anatase TiO<sub>2</sub> (space group I4<sub>1</sub>/amd, tetragonal) by r2SCAN, of the electrons alone, at long wavelengths → linear birefringence 0.090, index of refraction 2.452 [measured: size of the birefringence = 0.0732 (anatase, at 589 nm, 298 K), refractive index = 2.49 (anatase)]
Tl<sub>2</sub>BaO<sub>4</sub> (space group I4/m, tetragonal) by r2SCANh, of the electrons alone, at long wavelengths → linear birefringence 0.131, index of refraction 1.981
ordered CuGa<sub>0.5</sub>Al<sub>0.5</sub>O<sub>2</sub> (space group P-3m1, trigonal) by r2SCAN, of the electrons alone, at long wavelengths → linear birefringence 0.331, index of refraction 2.314
LaScO<sub>3</sub> (space group Imma, orthorhombic) by r2SCAN, of the electrons alone, at long wavelengths → linear birefringence 0.079, index of refraction 2.161 [measured: LaScO3 (Pnma): refractive index = 2.11 (film, ellipsometry at 400 nm)]
SiO2 (space group I-4) by r2SCAN, of the electrons alone, at long wavelengths → linear birefringence 0.032, index of refraction 1.487 [measured: SiO2 (phase not stated): refractive index = 1.55 (average index); SiO2 (quartz (amethyst), P3121): size of the birefringence = 0.009 (single crystal)]
Ca<sub>2</sub>RhVO<sub>6</sub> (space group P2<sub>1</sub>/c, monoclinic) by r2SCAN+U, of the electrons alone, at long wavelengths → linear birefringence 0.105, index of refraction 3.364
Zn<sub>3</sub>Te<sub>2</sub>S (space group Cmc2<sub>1</sub>, orthorhombic) by r2SCANh, of the electrons alone, at long wavelengths → linear birefringence 0.036, index of refraction 2.582
columbite-type NiNb<sub>2</sub>O<sub>6</sub> by HSE06, on the structure from r2SCAN+U, of the electrons alone, at long wavelengths → linear birefringence 0.114, index of refraction 2.228
ScAl3N4 (space group Pmn21) by r2SCAN, of the electrons alone, at long wavelengths → linear birefringence 0.039, index of refraction 2.193
cubic BaZrO3 (space group Pm-3m) by r2SCAN, of the electrons alone, at long wavelengths → linear birefringence 0.000, index of refraction 2.117
Rb<sub>3</sub>K<sub>3</sub>BaHfNb<sub>6</sub>O<sub>21</sub> (space group P1, triclinic) by r2SCAN, of the electrons alone, at long wavelengths → linear birefringence 0.076, index of refraction 2.197
LuY(BO<sub>3</sub>)<sub>2</sub> (space group R-3, rhombohedral) by r2SCAN0, of the electrons alone, at long wavelengths → linear birefringence 0.069, index of refraction 1.728
Li<sub>2</sub>ZnAl<sub>2</sub>(CN<sub>2</sub>)<sub>5</sub> (space group C222<sub>1</sub>, orthorhombic) by B3LYP, of the electrons alone, at long wavelengths → linear birefringence 0.585, index of refraction 1.882
Cs<sub>2</sub>HfF<sub>6</sub> (space group P-3m1, trigonal) by r2SCAN0, of the electrons alone, at long wavelengths → linear birefringence 0.021, index of refraction 1.464
Ba<sub>2</sub>NbSbO<sub>6</sub> (space group R3, rhombohedral) by r2SCAN, of the electrons alone, at long wavelengths → linear birefringence 0.138, index of refraction 2.158
Cu<sub>2</sub>MgTiO<sub>4</sub> (space group C2/m, monoclinic) by r2SCAN+U, of the electrons alone, at long wavelengths → linear birefringence 0.178, index of refraction 2.395
Li<sub>5</sub>Cu<sub>3</sub>Ti<sub>4</sub>O<sub>12</sub> (space group C2/m, monoclinic) by r2SCAN+U, of the electrons alone, at long wavelengths → linear birefringence 0.264, index of refraction 2.290
La2LuYTi4O10S4 (space group Amm2) by r2SCAN, of the electrons alone, at long wavelengths → linear birefringence 0.005, index of refraction 2.496
MnZnP<sub>7</sub> (space group P1, triclinic) by r2SCAN, of the electrons alone, at long wavelengths → linear birefringence 0.276, index of refraction 4.165
SrB<sub>2</sub>O<sub>4</sub> (space group R-3c, rhombohedral) by r2SCAN, of the electrons alone, at long wavelengths → linear birefringence 0.115, index of refraction 1.626 [measured: SrB2O4 (Pbcn): refractive index = 1.66 (powder, at 589 nm, greatest principal value, grain immersion)]
TiTaO<sub>3</sub>N (space group P2<sub>1</sub>, monoclinic) by r2SCANh, of the electrons alone, at long wavelengths → linear birefringence 0.124, index of refraction 2.639
CuMoO<sub>4</sub> (space group Cm, monoclinic) by HSE06, on the structure from r2SCAN, of the electrons alone, at long wavelengths → linear birefringence 0.384, index of refraction 1.977
Li<sub>2</sub>I<sub>3</sub> (space group C2/m, monoclinic) by r2SCAN, of the electrons alone, at long wavelengths → linear birefringence 0.622, index of refraction 2.119
GeSi2O6 (space group P43212) by r2SCAN, of the electrons alone, at long wavelengths → linear birefringence 0.007, index of refraction 1.541
MgZn<sub>2</sub>BeO<sub>4</sub> (space group I-42m, tetragonal) by r2SCAN, of the electrons alone, at long wavelengths → linear birefringence 0.004, index of refraction 1.871
Sr(ClO3)2 (space group P21) by r2SCAN, of the electrons alone, at long wavelengths → linear birefringence 0.140, index of refraction 1.564
Ba5In4Sb6 (space group Pmmn) by r2SCAN, of the electrons alone, at long wavelengths → linear birefringence 0.147, index of refraction 3.498
MoO<sub>3</sub> (space group P-1, triclinic) by r2SCAN, of the electrons alone, at long wavelengths → linear birefringence 0.408, index of refraction 2.325 [measured: MoO3 (Pnma): refractive index = 2.3]
GaTh<sub>3</sub>N<sub>5</sub> (space group P4/ncc, tetragonal) by r2SCANh, of the electrons alone, at long wavelengths → linear birefringence 0.014, index of refraction 2.753
Gd<sub>2</sub>Si<sub>2</sub>O<sub>7</sub> (space group P-1, triclinic) by HSE06, on the structure from r2SCAN, of the electrons alone, at long wavelengths → linear birefringence 0.036, index of refraction 1.803
ZnAlON (space group Pca21) by r2SCANh, of the electrons alone, at long wavelengths → linear birefringence 0.018, index of refraction 1.983
triclinic CuWO<sub>4</sub> (space group P-1, triclinic) by HSE06, on the structure from r2SCAN+U, of the electrons alone, at long wavelengths → linear birefringence 0.264, index of refraction 2.208